- Cs2Li4Br5Cl (I-42m), at 1 GPa: HSE computed smallest direct gap 6.013 eV
- hexagonal potassium antimonide: DD-RSH-CAM computed smallest direct gap 1.055 eV [lab value: band gap = 1.1 eV (α)]
- Al3AsInSb3 (#160): HSE computed smallest direct gap 0.441 eV, hole mass (harmonic mean over directions) 0.174 m_e
- Ag2CsO8P2Sc (#164): HSE computed smallest direct gap 4.192 eV
- Ba2O6ScTa (#225), keeping the Ba2FeTaO6 lattice: r²SCAN+rVV10 computed smallest direct gap 3.736 eV [lab value: unstrained Ba2O6ScTa (Fm-3m): band gap = 4.66 eV (powder, diffuse reflectance)]
- ordered Sn0.5Ge0.2Si0.3 (#44): HISS (remark: doubtful) computed smallest direct gap 0.232 eV
- Al2HfO6Zn (#146): r²SCAN+D3(BJ)-ATM computed smallest direct gap 5.072 eV
- CClO2Pb (#12): HSE computed smallest direct gap 4.381 eV